Q: What does r2SCAN give for Ni$_{2}$SnP (Pnma)?
A: The calculated band gap is 0.00 eV.

Task: estimate the r2SCAN result for the (111) surface of MnGaAl (P4/nmm).
Answer: surface formation energy 1.37 J/m^2

Q: What does r2SCAN+U give for Sc$_{4}$V$_{2}$O$_{9}$ (P$\bar{3}$c1)?
A: The magnetic moment per atom is 0.00 μB per atom.

Task: estimate the r2SCAN result for Fe5Ga2Si (C2/m).
Answer: magnetic moment per atom 1.59 μB per atom

Task: estimate the HSE06 result for rubidium hexafluoroniobate (RbNbF$_{6}$) (R$\bar{3}$).
Answer: calculated band gap 7.62 eV

Task: estimate the r2SCAN result for A15 V$_{3}$Pd.
Answer: average volume per atom 13.8 Å³/atom
Experimentally, it has a volume of 13.96 Å³/atom (diffraction).

Task: estimate the HSE06 result for CaInF$_{5}$ (C2/c).
Answer: calculated band gap 6.89 eV

Q: What does r2SCAN give for Fe$_{6}$Ga$_{2}$B (P$\bar{3}$m1)?
A: The highest magnetic moment on any atom is 2.42 μB, the magnetisation μ$_{0M}$ is 1.59 T, the magnitude of the spin polarisation of the Fermi-level density of states is 36 % and the ferromagnetic stabilization energy relative to the lowest competing magnetic order is 55 meV per magnetic atom.

Q: What does r2SCAN+rVV10 give for CaRh$_{2}$O$_{4}$ (Pnma)?
A: The ΔH$_{f}$ is -1.72 eV/atom.

Task: estimate the r2SCAN+rVV10 result for ZnSnSbP (I212121).
Answer: ΔH$_{f}$ -0.12 eV/atom

Q: What does HSE06 fit to orders give for Mg4VO5 (C2/m) (transition: Néel)?
A: The T_N^MF (HSE06, energy mapping) is 581 K, the Curie-Weiss temperature from HSE06 energy mapping is -611 K, the magnon bandwidth from HSE06 energy mapping is 99 meV and the spin-wave velocity (HSE06, total-energy mapping) is 44.4 km/s.

Q: What does r2SCAN give for the (121) surface of orthorhombic perovskite gadolinium orthogallate?
A: The E$_{vac}$ − E$_{VBM}$ is 6.50 eV.